How well do first-principles methods describe tetragonal CsSnBr3?

Lattice constant a
- calculated, DFT-r2SCAN: 8.157 Å
- calculated, DFT-HSE06: 8.208 Å
- lab: 8.179 Å (270 K, synchrotron X-ray powder diffraction)

Lattice constant c
- calculated, DFT-r2SCAN: 5.904 Å
- calculated, DFT-HSE06: 5.901 Å
- lab: 5.819 Å (270 K, synchrotron X-ray powder diffraction)